First-principles data

Calculations on Ba1 O4 S1 (space group P2₁/c, #14) with r²SCAN yield a V/N of 15.3 Å^3/atom. Experimentally, Ba1 O4 S1 (Pnma) has a volume of 14.45 Å³/atom (diffraction).

Calculations on Ag1 As1 Pd2 (space group Cmcm, #63) with r²SCAN yield a V/N of 16.3 Å^3/atom.

Calculations on Ba5 Mn4 Nd8 O21 (space group I4/m, #87) with r2SCAN+U yield a V/N of 15.8 Å^3/atom. When it is measured, the volume is 15.57 Å³/atom (diffraction).

With r2SCAN+rVV10, we obtain for Cl8 H2 K1 Rh1 (space group P1̄, #2) a V/N of 21.6 Å^3/atom.

With r2SCAN+rVV10, we obtain for I6 In2 Na1 Pu1 (space group R3, #146) a V/N of 42.4 Å^3/atom.

With r²SCAN, we obtain for Ir1 Rh1 Ti2 (space group P4/mmm, #123) a V/N of 14.8 Å^3/atom.

With r²SCAN, we obtain for In1 Ir1 Tb4 (space group F4̄3m, #216) a V/N of 26.6 Å^3/atom.

Calculations on C10H11ClN2OS (space group P-1) with r2SCAN+rVV10 yield a V/N of 10.3 Å^3/atom.

Calculations on Ca1 O4 Te1 (space group P2/c, #13) with r²SCAN yield a V/N of 13.2 Å^3/atom. As measured, Ca1 O4 Te1 (Pna21) has a volume of 16.87 Å³/atom (293 K, diffraction).

With r2SCAN+U+rVV10, we obtain for Ca1 Cl5 Li1 Mn1 (space group C2/c, #15) a V/N of 28.6 Å^3/atom.

Calculations on TlCrBr4 (space group C2/c) with r2SCAN+U+rVV10 yield a V/N of 30.8 Å^3/atom.

With r²SCAN, we obtain for Al1 La2 Ni6 Si1 (space group C2/m, #12) a V/N of 16.6 Å^3/atom.

With r2SCAN+rVV10, we obtain for Pa1 Rb3 S4 (space group Cmmm, #65) a V/N of 31.2 Å^3/atom.

With r2SCAN+U, we obtain for Au1 Cu3 F8 (space group P1̄, #2) a V/N of 13.2 Å^3/atom.

With r²SCAN, we obtain for Ni5 Si3 (space group I4cm, #108) a V/N of 11.3 Å^3/atom.

With r²SCAN, we obtain for Mn2PdAl3 (space group P4/mmm) a V/N of 14.0 Å^3/atom.

Calculations on C13H10N2O (space group P21) with r2SCAN+rVV10 yield a V/N of 8.9 Å^3/atom.

With r2SCAN+rVV10, we obtain for Ba1 Ca2 Cl8 Pb1 (space group P2/m, #10) a V/N of 30.6 Å^3/atom.

With r2SCAN+U, we obtain for Fe1 O3 Tl1 (space group Pnma, #62) a V/N of 11.4 Å^3/atom. Experiment gives Fe1 O3 Tl1 (Pnma) a volume of 11.28 Å³/atom (diffraction).

With r²SCAN, we obtain for Cu1 Mn1 Pt14 (space group P4/mmm, #123) a V/N of 15.0 Å^3/atom.

Calculations on Ir2 Pd1 Sc4 (space group R3̄m, #166) with r²SCAN yield a V/N of 18.9 Å^3/atom.

Calculations on CuMgSi4O10 (space group P4/ncc) with r²SCAN yield a V/N of 11.8 Å^3/atom.

Calculations on Ga1 Mg3 (space group Pm3̄m, #221) with r²SCAN yield a V/N of 20.1 Å^3/atom.

With r²SCAN, we obtain for Co1 Cr1 Pt2 (space group I4/mmm, #139) a V/N of 13.9 Å^3/atom. In the lab, Co1 Cr1 Pt2 (P4/mmm) shows a volume of 13.66 Å³/atom (diffraction).

With r2SCAN+U, we obtain for Ac1 Mn2 O6 Sn1 (space group P1, #1) a V/N of 12.9 Å^3/atom.

With r2SCAN+rVV10, we obtain for As1 Au1 Se1 (space group Pca2₁, #29) a V/N of 23.3 Å^3/atom.

With r²SCAN, we obtain for Al3 Hf3 Zn2 (space group Cmcm, #63) a V/N of 17.5 Å^3/atom.

With r²SCAN, we obtain for CuCo2Se4 (space group C2/m) a V/N of 17.1 Å^3/atom.

With r²SCAN, we obtain for Ba8NiIn2 (space group C2/m) a V/N of 50.9 Å^3/atom.

With r²SCAN, we obtain for Al1 La3 Mg1 O8 Sr1 (space group Amm2, #38) a V/N of 13.2 Å^3/atom.

With r²SCAN, we obtain for Au1 La2 Pd9 (space group P4/mmm, #123) a V/N of 17.6 Å^3/atom.

Calculations on C₅H₄ClN₃O₂ (space group Pnma, #62) with r2SCAN+rVV10 yield a V/N of 10.3 Å^3/atom. Measurements on it find a volume of 11.15 Å³/atom (296 K, diffraction).